First-principles data

LDA+SOC run on BaPdAgIn (R3m) finished: mean density of states in a window of roughly ±0.2 eV centred on EF = 0.579 states/eV per atom, average electron speed at the Fermi level = 5.493 10⁵ m/s
WC run on gallium(III) nitride (No. 136) finished: calculated minimum direct band gap = 1.846 eV [measured: GaN (wurtzite, P63mc): band gap = 3.4 eV (optical)]
DFT-PBEsol run on Cd4HgSTe4 (No. 160) (remark: without LO-TO splitting) finished: highest Γ-point phonon frequency = 263 cm-1
PBEsol+U run on Sc3Gd3TeO12 (No. 146) (remark: doubtful: it includes the strain energy of another functional's geometry) finished: mixing enthalpy with respect to R-3 Gd6TeO12 and R-3 Sc6TeO12 = 23.39 meV per atom
r²SCAN+SOC run on TaGaAs (P4/nmm) finished: formation energy per atom = -0.39 eV/atom
DFT (r2SCAN) run on calcium fluorotitanate (No. 12) finished: static k value = 5.9
AM05 run on Ni2Mn3 (No. 71) finished: mean density of states in a window of roughly ±0.2 eV centred on EF = 1.589 states/eV per atom, largest local spin magnetic moment μ_spin = 0.002 μ_B
DFT (r2SCAN) run on Ru2SrGeP (No. 107) finished: mean density of states in a window of roughly ±0.2 eV centred on EF = 0.442 states/eV per atom, direction-averaged Drude plasma frequency = 3.950 eV, ab-plane unscreened plasma frequency = 3.615 eV, intraband plasma frequency ωp (E ∥ c) = 4.545 eV, direction-averaged resistivity scaling figure of merit (ρ0λ) = 16.59 10⁻¹⁶ Ω m², basal-plane ρλ = 19.28 10⁻¹⁶ Ω m²
DFT (r2SCAN) run on PdMo2Nb3 (No. 123) finished: ρλ product along [001] = 11.57 10⁻¹⁶ Ω m²
hybrid DFT (HSE06) run on AlIn2GaN4 (No. 65) finished: calculated VBM–CBM gap = 1.85 eV
WC run on Ca2Co4B4ON (Cmmm) finished: mean density of states in a window of roughly ±0.4 eV centred on EF = 0.525 states/eV per atom
HSE12 run on silver aluminum disulfide (No. 156), ε_biax = -2.4% in the (11-20) plane, all other strains zero finished: calculated minimum direct band gap = 3.567 eV [measured: unstrained AgAlS2 (chalcopyrite, I-42d): band gap = 3.13 eV]